| Crystal | Space group | System | Theory | Remark | Result | experiment |
|---|---|---|---|---|---|---|
| RuCuNi | P3m1 | - | DFT (r2SCAN) | - | average DOS within approximately ±0.2 eV of the Fermi level 1.127 states/eV per atom; mean Fermi speed 3.150 10⁵ m/s | - |
| Au7Cu3 | C2 | +3% isotropic strain within the (100) plane | DFT (PBE) | - | mean atomic volume 16.9 Å³ per atom | - |
| Pb6SeS5 | C2/m | -1.5% isotropic strain within the (010) plane | DFT (PBE) | - | mean atomic volume 27.1 Å³ per atom | - |
| ordered InP0.5As0.5 | P-4m2 | +1.5% strain applied along the [001] axis | GFN1-xTB (tight binding) | - | strain energy per atom 0.753 meV atom⁻¹; σ (uniaxial, tension positive) 0.572 GPa | - |
| InGaP2 | P3m1 | - | SevenNet-l3i5 (machine-learned potential) | - | formation energy per atom -0.29 eV per atom | - |
| α-MgCl2 | R-3m | - | PBE+D2 | without LO-TO splitting | highest-frequency Γ mode without LO–TO splitting 341 1/cm | - |
| NiIn3 | Immm | - | DFT (PBEsol) | - | formation energy per atom -0.05 eV per atom | - |
| Cs2CuAlBr6 | Fm-3m | - | HSE03 | - | calculated Eg^dir 1.298 eV | - |
| HfNb3O8 | Pmmm | - | SevenNet-l3i5 (machine-learned potential) | without LO-TO splitting | highest-frequency Γ mode without LO–TO splitting 679 1/cm | - |
| Y2CoGa8 | P4/mmm | - | DFT (PBE) | - | mean atomic volume 18.3 Å³ per atom | - |
| In2GaAlP4 | P3m1 | - | PET-OMat-S (machine-learned potential) | - | polycrystalline shear modulus in the Voigt-Reuss-Hill approximation 37.09 GPa; isotropic Young's modulus in the Voigt–Reuss–Hill (VRH) scheme 93.92 GPa; elastic stiffness constant C11 117.2 GPa; elastic stiffness constant C12 44.62 GPa; elastic stiffness constant C13 34.77 GPa; elastic stiffness constant C33 140.4 GPa | - |
| spinel CdAl2S4 | Fd-3m | - | PBEsol+D3 | - | mean atomic volume 18.8 Å³ per atom | CdAl2S4 (I-4): volume = 22.82 Å³/atom (diffraction) |